We ran GFN1-xTB (tight binding) on W2MoS6 [Cm] (+2.4% biaxial strain in the (001) plane) (remark: doubtful) and found that its electron effective mass is 0.73 mₑ.
We ran GGA-PBEsol on defect chalcopyrite zinc indium telluride (at 1.5 GPa) (remark: doubtful) and found that its electron effective mass is 0.09 mₑ.
We ran GGA-PBEsol on monoclinic Sc5GaN6 (scandium gallium nitride) [C2/m] (remark: doubtful: the gap is so narrow that the bands may be inverted) and found that its electron effective mass is 0.25 mₑ.
When orthorhombic sodium plumbite [P2_12_12_1] is calculated with PBE+D3(BJ), the electron effective mass is 0.97 mₑ.
When monoclinic Si2GeO6 [C2] (under biaxial strain of +2.25% in the (001) plane, other dimensions fixed) is calculated with revPBE+D3(BJ), the electron effective mass is 0.57 mₑ.
When orthorhombic ScMg2TaO6 (scandium magnesium tantalum oxide) [Pmm2] is calculated with DFT-LDA, the electron effective mass is 0.48 mₑ.
When cubic caesium lead bromide [Pm-3m] (-0.8% [111] uniaxial strain) is calculated with GLLB-SC, the electron effective mass is 0.25 mₑ.
We ran GGA-PBEsol on hexagonal diamond elemental silicon [P6_3/mmc] (+0.8% [0001] uniaxial strain) and found that its electron effective mass is 0.27 mₑ. Experimentally, unstrained Si (Fd-3m) has an electron mass of 0.26 mₑ (a conductivity mass).
When tetragonal In2BAlN4 [I-4] ((001) in-plane biaxial strain of -1%) is calculated with GGA-PBEsol, the electron effective mass is 0.21 mₑ.
When beta-InSe [P63/mmc] is calculated with PBE+D3 (remark: doubtful: the gap is so narrow that the bands may be inverted), the electron effective mass is 0.06 mₑ. Measurements on InSe (phase not stated) find an electron mass of 0.143 m_e.
We ran r2SCAN meta-GGA on chalcopyrite AgInS2 [I-42d] (-2% biaxial strain in the (110) plane) and found that its electron effective mass is 0.13 mₑ.
When hexagonal MoSSe [P-6m2] is calculated with GGA-PBE, the electron effective mass is 0.64 mₑ.